MoAuGeP3 [R3m]; r²SCAN+rVV10; modulus of elasticity in shear: 46 GPa; E-modulus: 122 GPa
Ba4Zr3Ti(BO3)8 [R-3c]; r²SCAN+rVV10; total magnetic moment per atom: 0.00 μB per atom
TlRuO4 [P2]; r2SCAN; crystal density: 7.94 g cm⁻³; energy relative to the most stable decomposition products: 27 meV atom⁻¹; E_coh: 4.22 eV/atom; N(EF): 0.10 per eV per atom
VPd2 [Cmcm]; r2SCAN; total magnetic moment per atom: 0.00 μB per atom
Cu3P [Cmcm]; r²SCAN+rVV10; formation energy per atom: -0.01 eV/atom [observed: Cu3P (P63cm): formation enthalpy -36.2 kcal/mol (298 K)]
YPd4Ga3 [P63/mmc]; r2SCAN; formation energy per atom: -0.77 eV/atom
BaY2TiO6 [R3]; r2SCAN; volume: 13.7 Å3/atom
PBr5 [P4/nmm]; HSE06; computed minimum direct energy gap: 3.10 eV
zinc-blende CoO [F-43m]; r2SCAN; total magnetic moment per atom: 0.00 μB per atom
CoNiSi4 [P4/mmm]; HSE06, intrinsic part, bands filled at 300 K; spin Hall conductivity (HSE06): 72 ħ/e S/cm; HSE06 intrinsic SHC for a spin current polarized along its flow direction: 19 ħ/e S/cm
(114)-oriented InSe surface [I41/a]; r²SCAN+rVV10; surface energy: 0.22 J/m²
Mo6AgC [P4/nmm]; r2SCAN; crystal density: 9.85 g cm⁻³; energy relative to the most stable decomposition products: 92 meV atom⁻¹; E_coh: 5.49 eV/atom; N(EF): 0.50 per eV per atom
CaMnS2 [C2/c]; r²SCAN+rVV10; crystal density: 3.30 g cm⁻³; E_coh: 4.69 eV/atom
CrTiO4 [Pna21]; r²SCAN+U; volume: 9.9 Å3/atom
Na2FeSc3O7 [P63/mmc]; r²SCAN+U; modulus of elasticity in shear: 75 GPa; E-modulus: 190 GPa
Ga3O4 [P-1]; r2SCAN; total magnetic moment per atom: 0.00 μB per atom
ilmenite AgSbO3; DD-RSH-CAM with spin-orbit coupling; computed difference between the lowest direct and fundamental band gaps (E_dir − Eg) in DD-RSH-CAM: 0.03 eV
Ti2V4CoGa3 [R-3m], pH: 7; a Pourbaix diagram (r²SCAN, with tabulated energies of ions and oxides); ΔG_pbx (pH 7, 1.23 V): 6.46 eV/atom; proportion of atoms other than O and H forming aqueous or gaseous species at 1.23 V and pH 7: 40 %; PBR based on oxygen-containing solid products (pH 7, 1.23 V): 1.2
Mn6RuSn [P4/m]; r2SCAN; crystal density: 7.54 g cm⁻³; E_coh: 3.69 eV/atom; N(EF): 0.701 per eV per atom
LiAl2O4 [Fd-3m]; r2SCAN; computed electronic band gap: 0.00 eV
ScAlSiO5 [Pna21]; r2SCAN; crystal density: 2.95 g cm⁻³; E_coh: 6.64 eV/atom
MgFe4O5 [C2221]; r²SCAN+U; formation energy per atom: -1.71 eV/atom
GeRuO3 [Cmc21]; PET-OMat, harmonic, on a structure that the potential relaxed and DFT didn't; frequency of the softest zone-centre optic mode with a machine-learning interatomic potential (negative when imaginary): 23 cm^-1; MLIP highest zone-center phonon frequency without the non-analytical correction: 791 cm^-1; lowest cell-doubling zone-boundary phonon frequency (MLIP, imaginary modes shown as negative): -203 cm^-1; MLIP minimum phonon frequency ω_min (negative if imaginary, otherwise 0): -203 cm^-1; phonon ω_max (MLIP): 809 cm^-1
Ti2B2O7 [C2/m], (11-1) surface; r2SCAN; IP: 7.31 eV